DFT results

## TaSbS5 (Amm2, orthorhombic)
RPBE+SOC results
remark: doubtful
density of states within about 0.2 eV of the Fermi energy: 0.202 states/eV per atom

## TaVSn2S6TeSe (P3m1, trigonal), +2.4% equibiaxial strain in (0001)
DFT (r2SCAN) results
remark: doubtful: it includes the strain energy of another functional's geometry
ΔE vs. the undeformed cell: 21.94 meV atom⁻¹

## MgZn2N2 (P-3m1, trigonal)
DFT (PBE) results
atomic volume: 11 Å³ per atom

## half-Heusler HfNiSn, -4.5% uniaxial deformation along [111], cell otherwise fixed
optB88-vdW results
lowest optical phonon frequency at Γ (imaginary shown as negative): 172.3 cm^-1

## Ba2PbSnCl8 (P4mm, tetragonal)
PET-MAD-S 1.6+D3(BJ) (machine-learned potential) results
atomic volume: 28 Å³ per atom

## MgGeO2 (P4/nmm, tetragonal)
rev-vdW-DF2 results
calculated direct band gap: 2.245 eV

## TaNbFe4Ga2 (R-3m)
DFT (PBE) results
mass per unit volume: 10.23 g cm⁻³
⟨dNN⟩: 2.559 Å
unit-cell parameter a: 4.180 Å
unit-cell parameter c: 20.48 Å
mean distance d_avg of the 8 nearest atoms from the Ga site: 2.560 Å

## ZrMoS4 (P-6m2), on the lattice of ZrMoSe4
rVV10 results
calculated bandgap: 0.0 eV

## MgZn3Se4 (Pm, monoclinic)
mBJ results
average electron effective mass: 0.21 m0

## WMoCuAl5 (P4/mmm, tetragonal)
DFT (PBE) results
remark: without LO-TO splitting
highest Γ-point phonon frequency: 384 cm^-1

## Ag3Sn (Pm-3m, cubic)
WC results
remark: without LO-TO splitting
highest Γ-point phonon frequency: 161 cm^-1

## LiFeP2O7 (P21, monoclinic), -3% uniaxial deformation along [001], cell otherwise fixed
DFT (PBE) results
remark: not the ground state
⟨dNN⟩: 1.609 Å
minimum distance from P to its nearest neighbors: 1.517 Å
longest P–neighbour distance in the first coordination sphere: 1.619 Å

## Na2CuFeF6 (P21/c, monoclinic)
PBE+U results
heat of formation: -2.5 eV atom⁻¹

## In3AlSb3As (Pm, monoclinic)
PET-OMat-S (machine-learned potential) results
lowest optical phonon frequency at Γ (imaginary shown as negative): 25.00 cm^-1

## Ni3Pb2Si3P6 (I-43m, cubic)
DFT (PBE) results
atomic volume: 18 Å³ per atom

## SnMgO2 (P4mm, tetragonal)
mBJ results
hole effective mass mh* harmonically averaged over directions: 1.944 m0

## BaVSe3 (P63/mmc, hexagonal), NSP calculation
DFT (PBEsol) results
density of states within about 0.2 eV of the Fermi energy: 0.895 states/eV per atom
energy relative to the ferromagnetically initialized configuration: 68.42 meV per V atom

## Sc3InS3Se3 (R3m, rhombohedral)
DFT-LDA results
heat of formation: -1.6 eV atom⁻¹

## SnCO4 (C2/m, monoclinic)
DFT (PBE) results
remark: doubtful
hole effective mass mh* harmonically averaged over directions: 2.202 m0

## NaMg4VO7 (P63mc, hexagonal)
PBE+U results
unit-cell parameter a: 6.163 Å
unit-cell parameter c: 9.627 Å

## InAuO (Cmme), at 6 GPa
DFT (r2SCAN) results
density of states within about 0.2 eV of the Fermi energy: 0.105 states/eV per atom

## BiSb (Fm-3m, cubic)
PBE+D3 results
heat of formation: 0.0 eV atom⁻¹

## SiGe (Pnma, orthorhombic), under uniaxial strain of +2% in the [010] direction
GFN1-xTB (tight binding) results
atomic volume: 23 Å³ per atom

## TaSi5Ge6 (C2, monoclinic)
DFT (PBEsol) results
remark: doubtful
density of states within about 0.4 eV of the Fermi energy: 0.291 states/eV per atom

## L12 FeCu3 (Pm-3m)
DFT-LDA results
remark: not the ground state
heat of formation: 0.3 eV atom⁻¹

## YLuAl2O6 (P-3m1, trigonal), -2.4% equibiaxial strain in (0001)
MACE-MPA-0 (machine-learned potential) results
lowest optical phonon frequency at Γ (imaginary shown as negative): 93.86 cm^-1

## CrNbO4 (I-4m2, tetragonal), +3% equibiaxial strain in (001)
LDA+U results
calculated bandgap: 1.6 eV
experimental value: unstrained CrNbO4 (alloy, P42/mnm): band gap 2.39 eV (UV-vis diffuse reflectance)

## In2Ga3As5 (I-4m2, tetragonal), under uniaxial strain of +2.25% in the [110] direction
DFT (PBEsol) results
unit-cell parameter a: 4.151 Å
unit-cell parameter c: 29.02 Å
mass per unit volume: 5.404 g cm⁻³
⟨dNN⟩: 2.506 Å
minimum distance from Ga to its nearest neighbors: 2.478 Å
longest Ga–neighbour distance in the first coordination sphere: 2.486 Å

## AlSiGeNbO8 (I-4m2)
DFT (PBEsol) results
heat of formation: -2.5 eV atom⁻¹

## VGe3 (Pm-3n, cubic), under uniaxial strain of +1.6% in the [111] direction
SCAN results
net spin moment: 0.5 μ_B/atom

## SnGeSi2O8 (C2, monoclinic)
DFT (r2SCAN) results
atomic volume: 15 Å³ per atom

## SrFe2P2 (I4/mmm, tetragonal)
DFT (PBEsol) results
ρλ product along [001]: 19.30 10⁻¹⁶ Ω m²